* LuPO4 (space group R-3c), no spin: r2SCAN density 5.27 g/cm³, cohesive energy (E_coh) 6.32 eV/atom [expt.: LuPO4 (I41/amd): density 6.53 g/cm³]
* Ba2InO3Cl (space group P4/nmm): HSE06 calculated bandgap 3.48 eV
* Tl2BiF5 (space group Fmm2): vdW-DF-cx density 7.43 g/cm³, energy above the convex hull of competing phases 57 meV per atom
* CuSeS (space group P2_13): r²SCAN, for the best-conducting or the mean polarisation energy of the lowest-lying plasmon mode for the most conducting or the mean polarization 1.72 eV
* Ta3AlC2 (space group P6_3/mmc): PBEsol ω_ln 23.6 meV, product λ⟨ω²⟩ of EPC constant and mean square phonon frequency 131 meV²
* Mg6AuGa2 (space group P-62m): PBEsol magnetic moment 0.00 μB per atom
* LiNb2B2 (space group P4/mbm): linear response in PBEsol electron-phonon coupling parameter λ_el-ph 0.54
* K2Ni3S4 (space group Fddd): HSE06 calculated bandgap 2.21 eV
* MgIn2Te3 (space group I4/mmm): r²SCAN+rVV10 E_f -0.58 eV/atom
* RbY2CuS4 (space group Cmcm): r²SCAN+rVV10, averaged at 300 K ⟨m_h*⟩ 0.99 m_e
* K2TiF6 (space group P-3m1): r2SCAN (remark: without LO-TO splitting) maximum zone-center phonon frequency (no LO-TO splitting) 605 1/cm [expt.: highest zone-centre phonon 614 cm⁻¹ (trigonal, powder, Raman and INS)]
* NaRh2Si2 (space group I4/mmm): PBEsol resistivity ρ at 300 K 18.4 μΩ cm
* NiCu3Be4 (space group Im-3m): r2SCAN E_f -0.18 eV/atom
* NaPS2 (space group C2/c): the Bethe-Salpeter equation (on r²SCAN's bands) BSE binding energy of the lowest singlet exciton 0.764 eV, first bright exciton energy above S_1 0.000 meV, total oscillator strength f_tot of the first bright exciton 0.99 per nm³, lowest bright exciton oscillator strength for optimally polarised light 3.0 per nm³, exciton singlet–triplet splitting 204.5 meV
* SrYSi2 (space group Amm2): r2SCAN E_f -0.62 eV/atom
* DyBO3 (space group R-3c): r2SCAN density 6.20 g/cm³, energy above the convex hull of competing phases 31 meV per atom [expt.: DyBO3 (L-DyBO3 (vaterite-type, L-YBO3 structure)): density 6.68 g/cm³]
* NaInO2 (space group R-3m): HSE06 calculated direct band gap 3.67 eV [expt.: band gap 3.9 eV (rhombohedral delafossite, powder, diffuse reflectance spectroscopy)]
* filled skutterudite BaIr4As12: r2SCAN magnetic moment 0.00 μB per atom
* Cs2PbGeI6 (space group R-3): r²SCAN+rVV10 E_f -1.03 eV/atom
* La2O2(SO4) (space group I-42m): r²SCAN+D4 magnetic moment 0.00 μB per atom
* KHgBr (space group P4/nmm): HSE06 calculated direct band gap 4.32 eV, density 3.44 g/cm³
* Ca2InS2Br3 (space group C2/m): r2SCAN m*_e along the lightest axis 0.21 m_e, electron effective mass in the heaviest direction 16.18 m_e, electron density-of-states effective mass 0.76 m_e, vertical energy gap from the conduction band edge to the next band up 0.63 eV, closest approach in energy of the next band to the lowest conduction band in the vicinity of the CBM 0.57 eV, hole effective mass in the lightest direction 0.72 m_e
* LiBeF3 (space group R-3): HSE06 calculated bandgap 9.77 eV
* K2PdP2 (space group Cmcm): r2SCAN E_f -0.63 eV/atom
* BAsS4 (space group I-4): PBEsol magnetic moment 0.00 μB per atom
* CsCl-type PdAl: r²SCAN+rVV10 second-highest principal plasma energy divided by the highest 1
* Bi4HgSe7 (space group C2/m): HSE06 with spin-orbit coupling minimum direct gap minus fundamental gap from HSE06 with spin-orbit coupling 0.02 eV, E_g(HSE06) − E_g(HSE06+SOC) 0.67 eV
* NH4Na2I3 (space group Imm2): r2SCAN high-frequency dielectric constant 3.00, wavenumber of the lowest optical phonon at the Γ point 26 1/cm, maximum phonon frequency ω_max at Γ (with NAC) 3447 1/cm, vibrational frequency of sodium moving in phase with its own copies 93 1/cm
* Na2SnF6 (space group I4/m): r²SCAN+rVV10 density 2.96 g/cm³, energy above the convex hull of competing phases 53 meV per atom, cohesive energy (E_coh) 4.14 eV/atom [expt.: Na2SnF6 (tetragonal): density 3.64 g/cm³]
* AuCN (space group R3m): r²SCAN+D4 magnetic moment 0.00 μB per atom
* RbSnBr3 (space group R3c): r²SCAN+rVV10 magnetic moment 0.00 μB per atom
* Ba2FeIO6 (space group Fm-3m): r2SCAN electron density-of-states effective mass 3.64 m_e, m*_e along the lightest axis 3.41 m_e, electron effective mass in the heaviest direction 3.41 m_e, vertical energy gap from the conduction band edge to the next band up 0.15 eV, DOS effective mass m_d* for holes 0.72 m_e, hole effective mass in the lightest direction 0.32 m_e